Calculated properties

When trigonal CaBe2CS in P3m1, trigonal is calculated with revPBE (remark: without LO-TO splitting), the highest phonon wavenumber at q = 0 (without LO–TO splitting) is 830 cm⁻¹.

When orthorhombic zinc palladium oxide ZnPdO2 in Pmna, orthorhombic is calculated with SevenNet-0 (machine-learned potential), the lowest zone-center optical phonon frequency (negative if imaginary) is -54.00 cm⁻¹.

We ran PBEsol on SnPbGe2 in R3m and found that its average DOS within approximately ±0.2 eV of the Fermi level is 0.112 states/eV per atom, its intraband plasma frequency ωp (isotropic average) is 2.167 eV, its ħω_p,ab is 2.125 eV, its intraband plasma frequency ωp (E ∥ c) is 2.249 eV, its orientationally averaged ρλ figure of merit is 76.28 10⁻¹⁶ Ω m² and its basal-plane resistivity scaling figure of merit (ρ0λ) is 79.15 10⁻¹⁶ Ω m².

We ran PBE on SrMgF4 in Cmc21 (+2% biaxial strain in the (001) plane, other dimensions held) and found that its strain energy is 3.884 meV per atom and its mean in-plane normal stress in the tension-positive convention is 2.716 GPa.

We ran LDA on iridium ((111)-plane biaxial strain: -0.75%) and found that its volume is 14 A^3/atom. Experiment gives unstrained Ir (Fm-3m) a volume of 14.15 Å³/atom (diffraction).

When rhombohedral Mo-Ag compound MoAg in R-3m, rhombohedral is calculated with EAM (force field), the arithmetic mean of the Voigt and Reuss shear moduli is 38.68 GPa, the VRH-averaged elastic modulus E is 105.6 GPa, the ν (Hill average) is 0.365, the vL (polycrystal) is 4.327 km s⁻¹, the polycrystalline transverse sound velocity is 1.994 km s⁻¹ and the elastic Debye temperature θD is 258.1 K.

We ran MACE-MPA-0 (machine-learned potential) on Ge4N4OS in Cm (-3% biaxial strain in the (001) plane, other dimensions held) and found that its strain energy is 18.03 meV per atom and its mean in-plane normal stress in the tension-positive convention is -6.999 GPa.

We ran PBE on CdZn2O3 in C2 and found that its formation enthalpy is -1.3 eV atom⁻¹.